| Formula | Symmetry | Method | Result | measured |
|---|---|---|---|---|
| Ga2Co3Ge2 | Immm | r²SCAN | optical absorption per unit volume of a small spherical particle in water between 400 and 700 nm 16 μm²/μm³; optical absorption per unit volume of a small spherical particle in water between 700 and 1350 nm 7.3 μm²/μm³ | - |
| CrNbO4 | C2/m | r2SCAN+U | electron density-of-states effective mass 5.6 m0; CB effective density of states at 300 K 3.3e+20 per cm³; CB1–CB2 separation within the CBM spin channel 0.01 eV; effective mass (holes) 3.8 m0; mdh* 4.0 m0; Nv at 300 K 2e+20 per cm³ | - |
| RuBaTl2F8 | P2/m | r²SCAN | enthalpy of formation -2.53 eV per atom | - |
| CuPt2Zr | Pmmn | r²SCAN | nearest-neighbour bond length d(Zr–Pt) 2.74 Å; nearest-neighbour bond length d(Pt–Cu) 2.76 Å | - |
| C19H16N2 | P-1 | r2SCAN+rVV10 shifted to the HSE06 gap | direct absorption edge (α = 1 μm⁻¹) 3.35 eV; computed E_onset − Eg 0.27 eV; direct absorption edge (α = 10 μm⁻¹) 3.80 eV; direct-transition absorption coefficient α(589 nm) 0.00 per μm; ideal solar cell efficiency for a 0.5 μm thick absorber with direct absorption only 1.8 % | - |
| GaTaO4 (gallium tantalate) | I41md | r²SCAN | energy above hull (E_hull) 40 meV atom⁻¹; cohesive energy Ec 6.34 eV per atom; calculated density 8.03 g cm⁻³; formation enthalpy with spin-orbit coupling -2.646 eV per atom | - |
| Zr3NiPt2Zn2Al | Amm2 | r²SCAN | avg. Bader charge (Zr) 1.70 e; avg. Bader charge (Ni) -1.64 e; avg. Bader charge (Pt) -2.27 e; avg. Bader charge (Zn) -0.17 e; avg. Bader charge (Al) 1.42 e | - |
| HfMnIn5 | P4/mmm | r²SCAN | D(EF) with spin-orbit interaction 0.34 per eV per atom | - |
| Na2TlPuBr6 | R3 | r2SCAN+rVV10 | Js 0.18 T | - |
| C12H22CoN4O6 | P-1 | r2SCAN+rVV10 | volume 8.3 Å³/atom | volume 8.88 Å³/atom (100 K, diffraction) |
| NbS2I2 | P-1 | r2SCAN+rVV10 | hole effective mass at 9° from the c axis 1.3 m0; effective mass of holes in a direction inclined at 14° to [1−11] 2.3 m0; effective mass of holes in a direction inclined at 23° to [110] 5.0 m0 | - |
| Au2Co3Ta2 | R-3m | r²SCAN | wavelength of the dip in R(λ) 460 nm; R at the reflectance dip 49 % | - |